DFT results

A freestanding sheet of zirconium disulfide (in-plane strain: +2%, biaxial) was studied in GFN1-xTB (tight binding) (remark: without LO-TO splitting), where its highest phonon wavenumber at q = 0 (without LO–TO splitting) equals 267 cm^-1.
Within DFT (PBEsol), Al2NP (R3m) (remark: without LO-TO splitting) is found to have a highest phonon wavenumber at q = 0 (without LO–TO splitting) of 640 cm^-1.
cubic sodium lanthanum titanate (Fm-3m) was studied in MACE-MPA-0 (machine-learned potential) (remark: without LO-TO splitting), where its highest phonon wavenumber at q = 0 (without LO–TO splitting) equals 855 cm^-1.
Within PET-OMat-S (machine-learned potential), rhombohedral InGa₄P₂Sb₃ (R3m) (remark: without LO-TO splitting) is found to have a highest phonon wavenumber at q = 0 (without LO–TO splitting) of 332 cm^-1.
Within DFT (PBEsol), tetragonal barium titanate (P4mm) (remark: without LO-TO splitting) is found to have a highest phonon wavenumber at q = 0 (without LO–TO splitting) of 523 cm^-1. When BaTiO3 (P4mm) is measured, the highest zone-centre phonon is 520 cm⁻¹ (tetragonal perovskite, powder, 300 K, Raman spectroscopy).
Within DFT (PBEsol), zinc-blende boron phosphide (remark: without LO-TO splitting) is found to have a highest phonon wavenumber at q = 0 (without LO–TO splitting) of 811 cm^-1. Experimentally, BP (F-43m) has a highest zone-centre phonon of 794 cm⁻¹ (zinc blende, 300 K, Raman scattering).
trigonal Cd₂HgSeTe₂ (P3m1) was studied in PET-OMat-S+D3(BJ) (machine-learned potential) (remark: without LO-TO splitting), where its highest phonon wavenumber at q = 0 (without LO–TO splitting) equals 166 cm^-1.
tetragonal GaAlBi₂ (P-4m2) was studied in PBE+D3(BJ) (remark: without LO-TO splitting), where its highest phonon wavenumber at q = 0 (without LO–TO splitting) equals 291 cm^-1.